{"compound": "BaMoF6 (barium molybdenum fluoride)", "space_group": "R-3", "method": "PET-OMat-S (machine-learned potential)", "V/N [Å^3/atom]": 24.3}
{"compound": "LiHf2Cl6 (lithium hafnium chloride)", "space_group": "P-31m", "method": "DFT (PBEsol)", "V/N [Å^3/atom]": 21.0}
{"compound": "rutile GeO2", "method": "SCAN", "V/N [Å^3/atom]": 9.4, "measured": "volume 9.21 Å³/atom (diffraction)"}
{"compound": "Cs2PtF6", "space_group": "Fm-3m", "method": "vdW-DF", "V/N [Å^3/atom]": 20.5}
{"compound": "intermetallic CsKCa2Bi2", "space_group": "P4mm", "method": "r2SCAN meta-GGA", "V/N [Å^3/atom]": 43.6}
{"compound": "YSc2In2N5 (yttrium scandium indium nitride)", "space_group": "Imm2", "method": "DFT (PBEsol)", "V/N [Å^3/atom]": 12.4}
{"compound": "FePdB2 (iron palladium boride)", "space_group": "Imma", "system": "ferromagnetic (110) planes stacked antiferromagnetically", "method": "DFT (PBEsol)", "V/N [Å^3/atom]": 8.9}
{"compound": "Ti2MnIr2PdSn2", "space_group": "P-4m2", "method": "r2SCAN meta-GGA", "V/N [Å^3/atom]": 15.6}